Ba2BiInO6 in Fm-3m; r²SCAN; total magnetic moment per atom: 0.00 μB per atom
spinel MnFe2O4 in Fd-3m, start: HSE06; G0W0@HSE06; G0W0 quasiparticle band gap with an HSE06 starting point: 2.29 eV; minimum spin-conserving direct band gap (HSE06+G0W0): 2.29 eV; splitting between majority- and minority-spin conduction band edges in HSE06-based G0W0: 2.12 eV; valence band edge spin splitting (HSE06+G0W0): 1.09 eV [measured: MnFe2O4 (Fd-3m): band gap = 1.5 eV (nanostructure, 6 nm, diffuse reflectance)]
CoNaPO₄ in Aem2, no. 39; PBE; calculated density: 2.91 g/cm³; energy relative to competing phases: 24 meV/atom; cohesive energy (E_coh): 4.96 eV per atom
Hf₂BiNaO₆ in Amm2, no. 38; HSE06; volume: 13.7 A^3/atom
Be₂KF₅ in P31m, no. 157; r²SCAN; calculated VBM–CBM gap: 7.76 eV
AcI₃ in P6₃/m, no. 176, temperature: 300; Boltzmann equation in PET-OMat (on a structure that the potential relaxed and DFT didn't); average κL at room temperature (MLIP, BTE): 0.70 W/m-K; largest principal value of the lattice thermal conductivity tensor at room temperature (machine learning interatomic potential, phonon BTE): 1.00 W/m-K; κL along the lowest-κ direction at room temperature (MLIP, BTE): 0.50 W/m-K; ratio of largest to smallest principal lattice thermal conductivity at room temperature from the phonon Boltzmann equation with a machine-learnt potential: 2.08; average isotopically pure lattice thermal conductivity at room temperature (BTE, machine-learning potential): 0.70 W/m-K; phonon ⟨Γ/ω⟩ at room temperature (MLIP, BTE): 3.4 %
BeCaF₄ in P2₁/c, no. 14; r²SCAN; r2SCAN electronic dielectric constant: 2.09
KReO4 in I41/a; r²SCAN; volume: 16.9 A^3/atom [measured: volume = 16.92 Å³/atom (diffraction)]
Ag₃Cs₃P₂ in R3̄m, no. 166; HSE06; total magnetic moment per atom: 0.00 μB per atom
Na5AuBi2 in Pmm2; r2SCAN+rVV10; total magnetic moment per atom: 0.00 μB per atom
Mn2Co2Ga in R-3m; r²SCAN; volume: 12.3 A^3/atom
Cs3P11 in R32; r2SCAN+rVV10; formation enthalpy: -0.36 eV per atom
WAgF₈ in P6₃mc, no. 186; r2SCAN+U; calculated density: 5.22 g/cm³; energy relative to competing phases: 69 meV/atom
Mn₂VSb₃ in P6₃/mmc, no. 194; r²SCAN; volume: 21.4 A^3/atom
InHf₂C MAX phase; r²SCAN; bulk modulus K: 139 GPa
SnNi₃Li₃Ge in R3m, no. 160; r²SCAN; formation enthalpy: -0.32 eV per atom
Hf in P6/mmm; r²SCAN; calculated density: 13.44 g/cm³; energy relative to competing phases: 34 meV/atom; cohesive energy (E_coh): 6.33 eV per atom; density of states at the Fermi energy: 0.67 per eV per atom [measured: Hf (P63/mmc): cohesive energy = 6.44 eV per atom (0 K); Hf (hcp, P63/mmc): density = 13.31 g/cm³]
AlCsCl₄ in I4̄, no. 82; r²SCAN; calculated VBM–CBM gap: 6.23 eV
Cs2TlF5 in P4/mmm; r²SCAN; formation enthalpy: -2.55 eV per atom
LiTa2W2B5 in P-1; PBE; volume: 10.6 A^3/atom
ReAgO₄ in I4₁/a, no. 88; HSE06; total magnetic moment per atom: 0.00 μB per atom
PbHgF6 in P-6; r²SCAN; formation enthalpy: -1.87 eV per atom
Fe₃Ga₃O₁₂B₂ in P2₁/m, no. 11; r²SCAN; site magnetic moment (max.): 3.64 μ_B; saturation magnetization: 0.00 T; energy gain of the FM state over the most stable alternative spin configuration: -328 meV per magnetic atom
HoTlF₄ in Cmcm, no. 63; HSE06 (remark: 4f levels left out); calculated Eg (direct): 5.75 eV
CoTeO3 in Pnma, u: 5.6, j: 0.61, kelvin: 600; PBEsol+DMFT on the frontier bands at 600 K with U = 5.6 eV and J = 0.61 eV, paramagnetic; band gap in the paramagnetic state (frontier-band DMFT): 2.9 eV; persistent local magnetic moment along one axis in the paramagnetic state (frontier-band DMFT): 3 μ_B; single-axis instantaneous local moment (frontier-band DMFT): 2.99 μ_B
Au₄Ag₂S₃ in Pnn2, no. 34; r2SCAN+rVV10; volume: 22.2 A^3/atom
PbLa2Se4 in I-42d; HSE06+D3; formation enthalpy: -1.87 eV per atom
MnAg5O2 in R-3m; r²SCAN; site magnetic moment (max.): 2.92 μ_B; saturation magnetization: 0.00 T; modulus of the electron spin polarization P(EF): 0.0 %; energy gain of the FM state over the most stable alternative spin configuration: -43 meV per magnetic atom
YOBr in P4/nmm, no. 129; r²SCAN; calculated density: 4.84 g/cm³
PtTl₂F₆ in P3̄m1, no. 164; r²SCAN; calculated density: 8.13 g/cm³; energy relative to competing phases: -75 meV/atom; cohesive energy (E_coh): 3.54 eV per atom
MgS in P4₂/mnm, no. 136; PBE; formation enthalpy: -1.42 eV per atom [measured: MgS (Fm-3m): formation enthalpy = -346 kJ/mol (298.15 K)]
Mn₂NiO₆ in P3̄1m, no. 162; r2SCAN+U; formation enthalpy: -1.40 eV per atom